DFT results

According to r2SCAN, Y2AsSb (P6_3/mmc) has a calculated energy gap of 0.00 eV. At the r2SCAN+D3(BJ) level, AsNbO4 (P-1) shows a mean atomic volume of 13.6 Å^3/atom. As measured, undoped Zn3V2O8 (Cmce) has a band gap of 2.96 eV (powder, UV-vis absorption edge with integrating sphere). At the r2SCAN level, Ir substituting for V in Zn3V2O8 (Cmce) (1 in 4) shows a calculated width of the largest electronic gap close to EF of 1.214 eV and a calculated ε(lowest unoccupied) − ε(highest occupied) of 1.214 eV. According to Stillinger-Weber (force field), HgZn2Te3 (Imm2) has a lowest optical phonon frequency at Γ (imaginary shown as negative) of 54.12 cm-1. At the LDA level, Cu_Si in CaF2-type nickel disilicide (1 in 32) (remark: doubtful) shows a density of electronic states g(E) within roughly 0.4 eV on either side of the Fermi level of 0.285 states/eV per atom. According to LDA, a 2D sheet of ZrPtSe4 (zirconium platinum selenide) (C2/m) (1 layer) has an ionization potential of 5.47 eV. At the mBEEF level, the (010) surface of InAl3As3Sb (Cm) (8.3 Å film) shows a calculated min. direct gap of 1.757 eV. According to HSEsol, the (010) surface of Nb-Al compound Nb5Al (Cmmm) (6.8 Å film) has a vacuum work function of 4.96 eV. At the HSE06 level, the (001) surface of Cu-Sn compound Cu8Sn (I4/mmm) (7.4 Å film) (remark: doubtful: it includes the strain energy of another functional's geometry) shows a surface energy per unit area of 1.17 J/m^2. According to SG4, Hf_Ti (site 2 of 3) in Ta4Ti3C7 (tantalum titanium carbide) (R3m) (16.7% Hf) has a density of electronic states g(E) within roughly 0.4 eV on either side of the Fermi level of 0.288 states/eV per atom. At the PBEsol level, Cu2GaBSe2S2 (Ama2) shows a mean atomic volume of 17.5 Å^3/atom. According to HSE06, the (101) surface of Hf2Ti4In2C (hafnium titanium indium carbide) (I4/mmm) (9.8 Å film) (remark: doubtful: it includes the strain energy of another functional's geometry) has a surface energy per unit area of 1.75 J/m^2. At the evGW@r2SCAN level, Ga_Sn (site 2 of 2) in MgGeSn2O6 (R3) (1 in 8) shows a calculated ε(lowest unoccupied) − ε(highest occupied) of 2.142 eV. According to HISS, a 2D sheet of Sb2STe2 (R-3m) (2 layers) has a CBM effective mass of 0.11 m0. According to HSE06+D3, a 2D sheet of Mo2SSeTe2 (Cm) (2 layers) (remark: doubtful) has an ionization potential of 5.49 eV. According to r2SCAN+SOC, Pd_Au in Ca-Pt-Au compound Ca2PtAu (P4/mmm) (1 in 8) has a density of electronic states g(E) within roughly 0.4 eV on either side of the Fermi level of 0.415 states/eV per atom.